Simulation summary

Formula  Space group  System  Method  Theoretical smallest direct gap [eV]  experimental value
GeSc₄Te₇  P-3m1  biaxially strained by -0.8% in the (0001) plane  LDA (VWN)  0.983  -
LiAgF₂  P4/mmm  -  HSE06@PBE  3.975  -
Tl₂CdSnTe₄  I-42m  [110] axis strained uniaxially by -0.75%  MS2  0.691  -
Mo2Se3Te  Imm2  +1.5% biaxial strain in the (010) plane  r2SCAN+rVV10  0.814  Mo2Se3Te (alloy, P63/mmc): optical gap 1.42 eV (1 layer, photoluminescence peak)
Mg₃ZnO₄  Pm-3m  [110] axis strained uniaxially by -0.5%  HSE06@PBE  4.879  -
Ga6P5As  P3m1  -  MS2  1.763  -
LaYO₃  P3m1  biaxially strained by +3% in the (0001) plane  PBE0@PBE  6.795  -
InAlO₃  P6₃/mmc  under biaxial strain of +1% in the (0001) plane, other dimensions fixed  HSE06@PBE  4.158  -
WZ InP  -  -  PBEsol  0.628  InP (P63mc): band gap 1.42 eV (nanostructure, 300 K, photoluminescence)
zabuyelite (Li₂CO₃)  C2/c  under biaxial strain of -2.25% in the (100) plane, other dimensions fixed  PBE  5.244  unstrained Li2CO3 (C2/c): optical gap 7.5 eV (roughly, between 7.1 and 7.6 eV by the onset's assumed shape, at 295 K, by reflection electron energy loss spectroscopy)
Ge₄SSeTe₂  Pm  biaxially strained by -1.5% in the (010) plane  HSE06  0.475  -
GeO₂  Fddd  -  PBE  2.752  GeO2 (rutile, P42/mnm): band gap 4.68 eV